First-principles data

At the HSE06@PBE level, AlGa2N3 (space group Cmc21) shows a calculated electronic band gap of 3.78 eV. In the lab, AlGa2N3 (alloy, P63mc) shows a band gap of 4.09 eV (film, photoluminescence peak).